First-principles data

We ran HSE06 on cubic Mn₂FeGa (biaxially strained by -1% in the (001) plane) and found that its density of states within about 0.2 eV of the Fermi energy is 0.369 states/eV per atom, its degree of spin polarisation around EF is -40.78 % and its largest local magnetic moment (spin contribution) is 4.340 Bohr magnetons.

As measured, Ba2SnO4 (I4/mmm) has a volume of 16.17 Å³/atom (diffraction). We ran CHGNet 0.3.0 (machine-learned potential) on Ruddlesden-Popper Ba2SnO4 (I4/mmm) and found that its V/N is 17.1 Å³ per atom.

We ran rVV10 on In3Ga5Se5S3 (P3m1) (at 1 GPa) (remark: without LO-TO splitting) and found that its ω_max(Γ) is 301 cm-1.

When Rb2TeCl4I2 (I4/m) is calculated with PBEsol, the ΔEf is -1.22 eV atom⁻¹.